{"formula": "MgZr3", "sg": "I4/mmm", "case": "+0.75% biaxial strain in the (001) plane", "xc": "HSE06 hybrid DFT", "V/N [Å³ per atom]": 22.7}
{"formula": "CsLiAu2F8", "sg": "Imm2", "xc": "HISS+SOC", "V/N [Å³ per atom]": 18.5}
{"formula": "HfSnO4", "sg": "C2/c, No. 15", "case": "+1.5% isotropic strain within the (100) plane", "xc": "r2SCAN+SOC", "V/N [Å³ per atom]": 11.6}
{"formula": "BaInGa3", "sg": "I-4m2, No. 119", "case": "+3% isotropic strain within the (001) plane", "xc": "r2SCAN-L", "V/N [Å³ per atom]": 25.4}
{"formula": "ordered Sn0.25Si0.75", "sg": "P-3m1, No. 164", "case": "under an applied pressure of 4.5 GPa", "xc": "GFN1-xTB (tight binding)", "V/N [Å³ per atom]": 22.9}
{"formula": "Pd2CuAgSn8", "sg": "I4/mmm, No. 139", "xc": "HSE06 hybrid DFT", "V/N [Å³ per atom]": 23.3}
{"formula": "RbPdO6Br", "sg": "P312", "xc": "SevenNet-0+D3(BJ) (machine-learned potential)", "V/N [Å³ per atom]": 16.1}
{"formula": "AgPt2Cu", "sg": "Pmmm, No. 47", "xc": "r2SCAN meta-GGA", "V/N [Å³ per atom]": 14.9}
{"formula": "MoNiGe", "sg": "Pnma, No. 62", "xc": "MACE-MPA-0 (machine-learned potential)", "V/N [Å³ per atom]": 13.5}
{"formula": "molybdenum diphosphide", "sg": "Cmc2_1, No. 36", "case": "[100] axis strained uniaxially by -1%", "xc": "DFT (PBEsol)", "V/N [Å³ per atom]": 14.3}
{"formula": "Ti2CoIr2CuGa2", "sg": "P-4m2, No. 115", "xc": "HISS", "V/N [Å³ per atom]": 13.7}
{"formula": "ordered Sn0.5Ge0.5O2", "sg": "P2/c, No. 13", "xc": "r2SCAN+D3(BJ)-ATM", "V/N [Å³ per atom]": 10.4}
{"formula": "lutetium orthotantalate", "sg": "I4_1/a, No. 88", "xc": "DFT (PBEsol)", "V/N [Å³ per atom]": 11.7, "lab value": "LuTaO4 (P2/c): volume 11.92 Å³/atom (diffraction)"}
{"formula": "Hf2Si3C4Ge", "sg": "R3m", "case": "at 6 GPa", "xc": "MS-B86bl", "V/N [Å³ per atom]": 13.9}
{"formula": "Ca10CuAg", "sg": "I4/mmm", "case": "+1.2% biaxial strain in the (110) plane", "xc": "r2SCAN meta-GGA", "V/N [Å³ per atom]": 36.8}
{"formula": "LiMg2AlSe4", "sg": "I-4", "xc": "r2SCAN meta-GGA", "V/N [Å³ per atom]": 24.6}
{"formula": "Nb4N2SnS", "sg": "P-6m2, No. 187", "xc": "DFT (PBEsol)", "V/N [Å³ per atom]": 14.2}
{"formula": "Ta2C", "sg": "P-31m", "xc": "HISS", "V/N [Å³ per atom]": 13.6, "lab value": "Ta2C (P-3m1): volume 13.77 Å³/atom (293 K, diffraction)"}
{"formula": "Hf2SiO", "sg": "P6_3/mmc, No. 194", "case": "+1% isotropic strain within the (0001) plane", "xc": "HSE06 hybrid DFT", "V/N [Å³ per atom]": 14.7}
{"formula": "α-lithium metaaluminate", "sg": "R-3m, No. 166", "xc": "vdW-DF-C09", "V/N [Å³ per atom]": 8.2, "lab value": "LiAlO2 (P41212): volume 10.43 Å³/atom (345 K, diffraction)"}
{"formula": "nickel monotelluride", "sg": "R-3m, No. 166", "xc": "optB86b-vdW", "V/N [Å³ per atom]": 21.0, "lab value": "NiTe (P63/mmc): volume 18.45 Å³/atom (diffraction)"}
{"formula": "lithium aluminum iodide", "sg": "I-4, No. 82", "case": "-1.5% isotropic strain within the (100) plane", "xc": "r2SCAN meta-GGA", "V/N [Å³ per atom]": 40.7}
{"formula": "lead disulfide", "sg": "Pnnm, No. 58", "xc": "HSE06 hybrid DFT", "V/N [Å³ per atom]": 28.3}
{"formula": "SO3", "sg": "P21/c", "xc": "PET-OMAD-S+D3(BJ) (machine-learned potential)", "V/N [Å³ per atom]": 13.3, "lab value": "volume 13.78 Å³/atom (diffraction)"}